crystal  symmetry  system  theory  mean atomic volume [Å^3/atom]  experiment
W2Nb2Se7Te  Pm  -  optB88-vdW  23.0  -
MnFePtAl  F-43m  -  PBEsol  12.7  -
Ba3IrMn2O9  R3m, No. 160  under biaxial strain of -3% in the (0001) plane  MACE-MPA-0 (machine-learned potential)  13.7  -
Ta3VO10  Pm  +2% uniaxial strain along [100]  PBE  13.9  -
RuZr2NbN4  Cmmm, No. 65  -  PBEsol  11.0  -
GeSi3C3Sn  P3m1, No. 156  -  PBEsol  13.9  -
LaLuAl2O6  P4/mmm, No. 123  at 3 GPa  PET-OMat-S (machine-learned potential)  10.4  -
Y2Mn2S7  Fd-3m, No. 227  -  PBEsol  19.3  -
TiNbGeSi3  C2  +1% uniaxial strain along [100]  SevenNet-0 (machine-learned potential)  15.1  -
Sc3Co2Ge3  Cmcm, No. 63  under biaxial strain of +1% in the (001) plane  PBEsol  16.1  unstrained Sc3Co2Ge3 (Cmcm): volume = 16.76 Å³/atom (diffraction)
cubic NbN  -  -  BLYP  11.3  volume = 10.52 Å³/atom (diffraction)
CdZnGa4O8  F-43m, No. 216  uniaxial [110] strain of -2.4%  GFN1-xTB (tight binding)  11.8  -
CoNiAl4  R-3m  -  PBE  15.2  -
otavite (CdCO3)  -  -  PBE+D3  11.8  volume = 11.39 Å³/atom (diffraction)
TiTaNbC3  P-3m1, No. 164  ordered P-3m1 structure with 0% unlike-atom pairs  SevenNet-0 (machine-learned potential)  11.0  -
PbZnS2  P3m1, No. 156  -  LDA  24.5  -